compound & symmetry & theory & net magnetic moment μ [μ_B/atom] & observed \\
\hline
cubic EuTiO$_{3}$ (europium titanate) & Pm-3m, No. 221 & GGA-PBE & 1.37 & EuTiO3 (I4/mcm): saturation moment per atom = 1.386 μB (powder, in a saturating field, 1.3 K, saturation magnetisation above 1.4 T) \\